Computed values

1. La8N4Te3Se3 (Pm): revPBE calculated E_gap 0.7 eV
2. SnGeN2 (I-42d), under 9 GPa: DFT-PBE volume strain εV -8.109 %
3. HfZr2TiS8 (Amm2): vdW-DF (remark: doubtful: it relaxed to a cell whose proportions differ from the given one's by over 8%) formation energy per atom -1.7 eV per atom
4. SrCaF4 (P4/mmm): PET-MAD-S 1.6 (machine-learned potential) formation energy per atom -4.3 eV per atom
5. Ca3SiSe (Imma), biaxially strained by -3% in the (001) plane: GLLB-SC calculated smallest direct gap 1.199 eV
6. MnWSb2 (P-3m1), under 4.5 GPa: MACE-MPA-0 (machine-learned potential) volume per atom 19 Å3/atom
7. HfVMo2 (P2/m): DFT-PBE volume per atom 16 Å3/atom
8. rock-salt NaBr, under 8 GPa: DFT-PBEsol (remark: without LO-TO splitting) highest phonon wavenumber at q = 0 (without LO–TO splitting) 221 cm^-1 [lab value: NaBr (Fm-3m): highest zone-centre phonon = 135 cm⁻¹ (film, far-infrared transmission)]
9. TiMo4Cr3N8 (P3m1): MACE-MPA-0 (machine-learned potential) K0 358 GPa
10. GaAlN2 (P3m1), uniaxial strain ε = +1.5% along [1-100]: DFT-PBEsol (remark: without LO-TO splitting) highest phonon wavenumber at q = 0 (without LO–TO splitting) 695 cm^-1
11. Ni2InSb (Fm-3m), at 8 GPa: DFT-PBEsol unit-cell parameter a 6.186 Å, crystal density 9.933 g/cc, mean nearest-neighbor separation 2.678 Å, shortest bond length from In to its first coordination sphere 2.679 Å, first-shell In bond distance (max.) 2.679 Å, volume strain εV -5.457 %
12. SrZn2Sb2 (P-3m1): DFT-PBEsol volume per atom 26 Å3/atom [lab value: volume = 27.06 Å³/atom (diffraction)]